Computed values

Ca5Al2Sb6 (space group Pbam) by r2SCAN+rVV10 → theoretical density 4.35 g/cc, E_hull (compound itself excluded from the hull) -20 meV per atom, crystal binding energy relative to isolated atoms 3.66 eV per atom [measured: density 4.26 g/cm³ (Ca5Ga2As6 type, single crystal, directly measured density, not X-ray)]
Pd3B (space group Pnma) by r2SCAN → theoretical density 10.78 g/cc, E_hull (compound itself excluded from the hull) -8 meV per atom, crystal binding energy relative to isolated atoms 4.89 eV per atom, Fermi-level density of states 0.36 per eV per atom [measured: density 10.925 g/cm³ (X-ray)]
B2 TiRu by the RPA on formation and cohesion (on r2SCAN's orbitals) (remark: from hcp Ti) → E_f (RPA) -0.79 eV per atom [measured: formation enthalpy -154 kJ/mol (by calorimetry)]
Na2Sb2(C2O4)F6 (space group C2/c) by r2SCAN → net spin moment 0.00 μ_B/atom
Mn3PaO6 (space group P1) by HSE06 → theoretical E_gap 2.40 eV
TiNb2C2 (space group R-3m) by linear response in r2SCAN → r2SCAN electron-phonon coupling strength 0.22
Ba2LaRuO6 (space group C2/m) by r2SCAN → net spin moment 0.00 μ_B/atom
NaLi2Bi (space group Fm-3m), (111) facet by r2SCAN → ionization energy 2.56 eV
elpasolite Rb2NaScF6 by HSE06 → theoretical E_gap 9.39 eV
Cd8Te7S (space group F-43m) by HSE06 → theoretical E_gap 1.30 eV
perovskite NaMgH3 by r2SCAN → shear modulus μ 31 GPa, elastic modulus 74 GPa
ZnGaAlTe4 (space group I-4) by r2SCAN → theoretical density 5.15 g/cc, E_hull (compound itself excluded from the hull) 1 meV per atom, crystal binding energy relative to isolated atoms 2.95 eV per atom
Ba2SrY2Cu2PtO10 (space group C2/m) by HSE06 → theoretical E_gap 3.55 eV
SrCaFe4O7 (space group Cc) by r2SCAN+U → bulk elastic modulus 97 GPa
HfMn (space group Fd-3m) by r2SCAN → V/N 17.6 Å³ per atom
Li2InO2F (space group Pmmn), no spin by r2SCAN → V/N 10.2 Å³ per atom